{"formula": "AlSc2YN4", "sg": "Cm, #8", "xc": "PBEsol", "remark": "doubtful: the gap is so narrow that the bands may be inverted", "harmonic average of the effective mass of holes over crystal directions [m_e]": 0.472}
{"formula": "Al3AsSb2", "sg": "P3m1, #156", "case": "shear strain of +4.5% between the [0001] and [1-100] directions", "xc": "PET-MAD-S 1.6+D3(BJ) (machine-learned potential)", "remark": "without LO-TO splitting", "ω_max(Γ) [cm^-1]": 359}
{"formula": "GaIn3Te2Se2", "sg": "Cm, #8", "case": "-0.5% [100] uniaxial strain", "xc": "PBE+D3(BJ)", "E(ε) − E(0) [meV atom⁻¹]": 0.118, "uniaxial stress (tension positive) [GPa]": -0.118}
{"formula": "Co", "sg": "Fm-3m", "experiment": "saturation moment per atom = 1.7 μB (close-packed cubic)", "xc": "SCAN", "net magnetization [μB/atom]": 1.81}
{"formula": "Sc2Sb2SeS3Te2", "case": "sheet", "xc": "PBEsol", "remark": "doubtful", "E_vac − E_VBM [eV]": 6.10}
{"formula": "forsterite (Mg2SiO4)", "sg": "Pnma", "case": "at 2.5 GPa", "xc": "r2SCAN", "average electron effective mass [m_e]": 0.43}
{"formula": "ZnMg3O4", "sg": "Pmmm, #47", "xc": "HSE06@PBE", "calculated lowest direct band-gap energy E_dir [eV]": 5.133}
{"formula": "Al7Ni", "sg": "Cmmm, #65", "xc": "LDA", "remark": "doubtful: the k-mesh, or the interpolation on it, may be too coarse", "N(E) within ~0.2 eV of E_F [states/eV per atom]": 0.388}
{"formula": "Mo5NbN6", "sg": "P-3m1, #164", "xc": "PET-OMat-S (machine-learned potential)", "ΔH_f [eV per atom]": -0.56}
{"formula": "Zn2PdRu", "sg": "Pmm2, #25", "case": "ε_biax = +1% in the (010) plane", "xc": "LDA", "maximum distance from Pd to its first-shell neighbors [Å]": 2.803, "strain component in the direction normal to (010) [%]": -0.906}
{"formula": "PtBe5", "sg": "F-43m, #216", "xc": "r2SCAN", "mean atomic volume [A^3/atom]": 8.9}
{"formula": "L10 platinum manganese", "experiment": "ordered moment = 4.3 μB (powder, for Mn, 295 K, neutron diffraction)", "xc": "r2SCAN", "remark": "not the ground state", "N(E) within ~0.2 eV of E_F [states/eV per atom]": 0.231, "mean carrier speed at the Fermi energy [10⁵ m/s]": 10.29, "spin polarisation of the electronic states near the Fermi level [%]": -5.16, "maximum site-projected spin moment [μ_B]": 4.110}
{"formula": "TiZrSi2", "sg": "P2_1/m, #11", "xc": "PBEsol", "mean atomic volume [A^3/atom]": 16.0}
{"formula": "In6Te3SeS2", "case": "sheet", "xc": "HSE06@PBE", "remark": "doubtful", "E_vac − E_VBM [eV]": 5.98}
{"formula": "WNbS4", "case": "sheet, biaxial strain ε_∥ = +3.6%", "xc": "PET-MAD-S 1.6 (machine-learned potential)", "E(ε) − E(0) [meV atom⁻¹]": 34.29, "avg. in-plane σ_2D (tension > 0) [N/m]": 4.689}
{"formula": "Ni6FeOs", "sg": "C2/m, #12", "xc": "MACE-MPA-0 (machine-learned potential)", "remark": "without LO-TO splitting", "ω_max(Γ) [cm^-1]": 247}
{"formula": "Co3RhRu4", "sg": "Pmm2, #25", "xc": "SevenNet-l3i5 (machine-learned potential)", "compression modulus [GPa]": 255}
{"formula": "Al2Ga2AsSb3", "sg": "R3m, #160", "case": "-2.25% [0001] uniaxial strain", "xc": "LDA", "mean atomic volume [A^3/atom]": 26.2}
{"formula": "calcium selenogallate", "sg": "I-4, #82", "xc": "GLLB-SC", "average electron effective mass [m_e]": 0.29}
{"formula": "ZrO2", "sg": "P42/nmc", "case": "+1% uniaxial strain along [110]", "experiment": "unstrained ZrO2 (tetragonal, P42/nmc): static permittivity = 26 (ceramic, 298 K, at 100 kHz)", "xc": "PBEsol", "ε(0)": 55.9}
{"formula": "AlGaNP", "sg": "P3m1, #156", "xc": "PET-OMat-S (machine-learned potential)", "wavenumber of the lowest-lying optical phonon at the Brillouin zone centre (negative if imaginary) [cm^-1]": 110.2}
{"formula": "1T-manganese ditelluride", "sg": "P-3m1, #164", "xc": "HSE06", "net magnetization [μB/atom]": 1.05}
{"formula": "AsPSeTe2", "sg": "R3m", "xc": "LDA", "elastic stiffness constant C13 [GPa]": 24.80, "elastic stiffness constant C33 [GPa]": 46.67, "elastic stiffness constant C44 [GPa]": 21.18, "Poisson's ratio (Voigt–Reuss–Hill average)": 0.239, "isotropic aggregate V_P [km s⁻¹]": 3.696, "transverse sound velocity v_t of the polycrystalline aggregate [km s⁻¹]": 2.165}
{"formula": "HfO2", "case": "sheet, +2.4% biaxial strain in its plane", "xc": "PBE", "E_vac − E_VBM [eV]": 7.63}
{"formula": "ZrNb7N8", "sg": "Pmmm", "xc": "PBEsol", "N(E) within ~0.4 eV of E_F [states/eV per atom]": 0.457}
{"formula": "AlGaIn2O6", "sg": "R3, #146", "xc": "SevenNet-0 (machine-learned potential)", "compression modulus [GPa]": 173}
{"formula": "Ca5OS4", "sg": "I4/mmm", "xc": "MACE-MPA-0 (machine-learned potential)", "compression modulus [GPa]": 57}
{"formula": "Cd2NiGaO5", "sg": "Ima2", "xc": "PBE+U", "mean atomic volume [A^3/atom]": 12.2}
{"formula": "MoWSSe3", "sg": "Cm, #8", "xc": "GW (G₀W₀@PBEsol)", "calculated lowest direct band-gap energy E_dir [eV]": 1.631}
{"formula": "diantimony triselenide", "sg": "Pnma, #62", "case": "+1% [010] uniaxial strain", "xc": "PBE+D3(BJ)", "harmonic average of the effective mass of holes over crystal directions [m_e]": 0.408, "E(ε) − E(0) [meV atom⁻¹]": 0.512, "uniaxial stress (tension positive) [GPa]": 0.633}
{"formula": "TiZrHfTe6", "sg": "P3m1, #156", "case": "ε_biax = +0.75% in the (0001) plane", "xc": "PBE+D3(BJ)", "N(E) within ~0.2 eV of E_F [states/eV per atom]": 0.379, "E(ε) − E(0) [meV atom⁻¹]": 0.813, "average in-plane stress (tensile positive) [GPa]": 0.640}
{"formula": "zircon-type LuVO4", "sg": "I41/amd", "xc": "PBE", "average electron effective mass [m_e]": 1.16}